DFT results

[r2SCAN+SOC] CoNiGeSi3 (R3m), (11-20) surface plane, slab thickness = 3.9 Å: density of states within about 0.2 eV of the Fermi level = 0.460 states/eV per atom
[DFT (LDA)] Mn3Ga intermetallic (P63/mmc), (0001) surface plane, slab thickness = 6.1 Å: mean distance to the nearest neighbour = 2.356 Å, distance between the film's outermost nuclei = 4.658 Å, shortest distance between two atoms = 2.285 Å
[WC] hexagonal diamond silicon, neutral interstitial Li (Li_i), 48-atom cell, μi = μi(pure element) (remark: doubtful: it includes the strain energy of another functional's geometry): defect formation energy = 0.20 eV
[PET-MAD-S 1.6 (machine-learned potential)] Ir4Pd2ZnCuB4 (P1): energy of formation = -0.34 eV per atom
[DFT-r2SCAN] alpha-quartz silicon dioxide, (0001) surface plane, slab thickness = 7.3 Å: ionization potential = 8.77 eV [expt.: SiO2 (amorphous): ionisation energy 9.4 eV]
[DFT-PBEsol] ordered SnSi1.5Ge0.5N4 (Pm): mean electron mass = 0.33 electron masses
[WC] ordered Ga0.5Al0.5As0.5P0.5 (Pmc21): energy of mixing from GaAlAs2 and GaAlP2 in the Pmc21 structure = 2.775 meV/atom
[SCAN] Pb2SeS (P4/mmm): theoretical band gap = 0.48 eV [expt.: PbS0.5Se0.5 (alloy, Fm-3m): band gap 0.33 eV (300 K)]
[DFT (LDA)] Mg2ZnO3, (001) film, about 9 Å thick ({110} on the underlying cubic axes), with Cu for the outermost Mg: theoretical band gap = 0.00 eV
[DFT-PBE] CoPdNi intermetallic (I4mm): lattice constant a = 2.630 Å, lattice constant c = 10.83 Å, density = 9.932 g/cm³, mean distance to the nearest neighbour = 2.513 Å, shortest distance between two atoms = 2.454 Å
[DFT-PBE] ordered ZnTe0.75Se0.25 (P-43m): volume = 28.0 Å³ per atom
[MACE-MPA-0+D3(BJ) (machine-learned potential)] ordered Ba0.5Sr0.5Zr0.5Ti0.5O3 (Pmm2): elastic Debye temperature = 519.4 K
[PET-OMat-S (machine-learned potential)] ordered SrSe0.5S0.5 (P4/mmm), Se-site Sb (Sb_Se), substitution level 1/8: substitution energy = 3.37 eV
[DFT (LDA)] TiSi (Cmmm): lattice constant a = 3.586 Å, lattice constant b = 4.087 Å, lattice constant c = 3.766 Å, density = 4.569 g/cm³, mean distance to the nearest neighbour = 2.600 Å, shortest distance between two atoms = 2.600 Å [expt.: TiSi (orthorhombic, Pnma): density 4.34 g/cm³ (printed as specific gravity)]
[DFT-r2SCAN] WTi3Si3Ge (Pm), Si-site Al (Al_Si) (next to 4 Ge, 2 Si, 4 Ti and 2 W), dopant: Al, 16.7%: lattice constant a = 4.966 Å, lattice constant b = 2.903 Å, lattice constant c = 8.376 Å, mean distance from the doped site to its 12 nearest neighbours = 2.803 Å, change in volume per atom = 0.379 %
[RPBE] yttrium iron nickel silicide YFeNiSi2 (I-4m2), (100) surface plane, slab thickness = 5.8 Å (remark: doubtful): work function = 3.72 eV
[PBE+D3(BJ)] BaSeS3 (P21/m), (001) surface, 6.8 Å film: ionization potential = 4.70 eV
[DFT-PBEsol] ordered In0.5Ga0.5N (P3m1), (11-20) surface plane, slab thickness = 8.4 Å: ionization potential = 5.46 eV
[DFT-PBEsol] potassium iron arsenide KFe2As2 (I4/mmm), (101) surface plane, slab thickness = 7.2 Å: net moment = 0.68 μB per atom
[DFT (LDA)] zircon-type BNbO4 (remark: doubtful: it includes the strain energy of another functional's geometry): energy of formation = -3.01 eV per atom
[DFT (LDA)] CsHClF (Ima2), (010) surface, 10.3 Å film: electron affinity = 2.04 eV
[Stillinger-Weber (force field)] ordered CdSe0.1S0.1Te0.8 (Pm): volume = 32.3 Å³ per atom
[PET-OMat-S (machine-learned potential)] wurtzite gallium(III) nitride (P63mc), neutral Ga interstitial (Ga_i), in the gallium-rich limit, using a cell of 36 atoms: defect formation energy = 7.30 eV
[DFT-PBEsol] rock-salt lutetium bismuthide, Lu-site Hf (Hf_Lu), dopant: Hf, 6.25%: density of states within about 0.4 eV of the Fermi level = 0.205 states/eV per atom